DFT results

Task: estimate the hybrid DFT (HSE06) result for Mg2ScPd2 intermetallic in #12 (+1.6% strain along the [001] axis, no transverse cell relaxation) (remark: without LO-TO splitting).
Answer: highest zone-center phonon 264 cm-1

Task: estimate the DFT (PBEsol) result for Ca2 S2 Te2 Th1 in #65.
Answer: longitudinal speed of sound in a polycrystal 3.575 km/s, transverse speed of sound in a polycrystal 1.948 km/s and elastic Debye temperature 208.3 K

Task: estimate the vdW-DF2 result for NiAs-type titanium monosulphide (under +3% shear between [11-20] and [1-100]).
Answer: density of states within about 0.2 eV of the Fermi level 0.844 states/eV per atom, mean Fermi velocity 2.333 10⁵ m/s, energy relative to the unstrained cell 1.538 meV/atom and shear stress 1.228 GPa

Task: estimate the hybrid DFT (HSE06) result for La2FeZnO6 (lanthanum iron zinc oxide) in #148 (P = 15 GPa).
Answer: largest spin moment on one atom 1.829 μB

Task: estimate the PET-OMAD-S (machine-learned potential) result for BaMg2Ag4 intermetallic in #139.
Answer: lowest optical phonon at the zone centre (negative if imaginary) 62.94 cm⁻¹

Q: What does DFT (r2SCAN) give for Ba2RuZnO6 (barium ruthenium zinc oxide) in #225 (-1% [111] uniaxial strain) (remark: not the ground state; without LO-TO splitting)?
A: The highest zone-center phonon is 719 cm-1.

As measured, unstrained GaSe (ε, P-6m2) has a highest zone-centre phonon of 308.6 cm⁻¹ (298 K, A1' mode, Raman).
Q: What does r²SCAN+D3(BJ) give for gallium monoselenide (GaSe) in #12 (at the lattice parameters of GaTe) (remark: without LO-TO splitting)?
A: The highest zone-center phonon is 295 cm-1.

Q: What does WC give for Si1 Sn1 in #51?
A: The calculated band gap is 0.0 eV.

Task: estimate the vdW-DF-cx result for orthorhombic zinc silicon nitride in #33 (under +3.6% shear between [001] and [100]).
Answer: energy relative to the unstrained cell 3.764 meV/atom and shear stress 3.194 GPa

Task: estimate the DFT (r2SCAN) result for CuAu-ordered copper indium disulfide.
Answer: elastic constant C13 62.17 GPa, elastic constant C33 92.92 GPa, elastic constant C44 37.26 GPa, Poisson's ratio (Hill average) 0.336, longitudinal speed of sound in a polycrystal 4.832 km/s and transverse speed of sound in a polycrystal 2.403 km/s

Q: What does r²SCAN-L give for CaLa3 intermetallic in #187?
A: The volume is 39 Å³/atom.

Task: estimate the vdW-DF3-opt1 result for Pt3 S2 Se3 Te1 in #8 (-3% strain along the [010] axis, no transverse cell relaxation).
Answer: calculated band gap 0.0 eV

Experiment gives BaSi2 (P-3m1) a = 4.061, c = 5.293 Å (polycrystal, powder XRD) and a density of 4.26 g/cm³ (high-pressure form, EuGe2 type).
Task: estimate the DFT (r2SCAN) result for EuGe2-type barium silicide.
Answer: lattice constant a 4.055 Å, lattice constant c 5.370 Å, density 4.202 g/cm³, mean distance to the nearest neighbour 2.730 Å and mean distance from Ba to its 6 nearest neighbours 3.311 Å

Q: What does DFT (PBEsol) give for Ag5Cu3 intermetallic in #123 (+1.5% [110] uniaxial strain)?
A: The lowest optical phonon at the zone centre (negative if imaginary) is 53.08 cm⁻¹.

Task: estimate the DFT (PBEsol) result for Cu2CdSnSTe3 in Cm.
Answer: formation energy -0.2 eV/atom

Q: What does MACE-MPA-0 (machine-learned potential) give for Pb3 S2 Se1 in #139 (P = 4 GPa)?
A: The volume is 26 Å³/atom.

As measured, unstrained FeTaO4 (P42/mnm) has an ordered moment of 2.96 μB (for Fe, 77 K).
Q: What does PBEsol+U give for iron orthotantalate (FeTaO4) in #119 (ε_biax = -2.4% in the (001) plane)?
A: The largest spin moment on one atom is 4.189 μB.

Task: estimate the hybrid DFT (HSE06) result for SrLaPd2P2 in P-3m1.
Answer: lowest optical phonon at the zone centre (negative if imaginary) 84.37 cm⁻¹

Q: What does HSEsol give for Ti2CuGe (titanium copper germanide) in #123 (ε_biax = +1% in the (001) plane)?
A: The calculated band gap is 0.0 eV.

Q: What does SCAN give for NbRuIrMo intermetallic in #47?
A: The volume is 15 Å³/atom.

Q: What does r²SCAN+SOC give for IrPt3Rh4 intermetallic in #166?
A: The volume is 14 Å³/atom.

Task: estimate the hybrid DFT (HSE06) result for Lu1 O4 Sb1 in #13 (at the lattice parameters of LuBiO4).
Answer: calculated smallest direct gap 3.780 eV

Task: estimate the B1WC result for sodium tribromide (NaBr3) in #2.
Answer: volume 33 Å³/atom

Q: What does PBEsol+DMFT give for NbAu3 intermetallic in #166?
A: The largest lasting moment of a d shell in the paramagnet is 1.504 μB and the largest instantaneous moment of a d shell is 2.279 μB.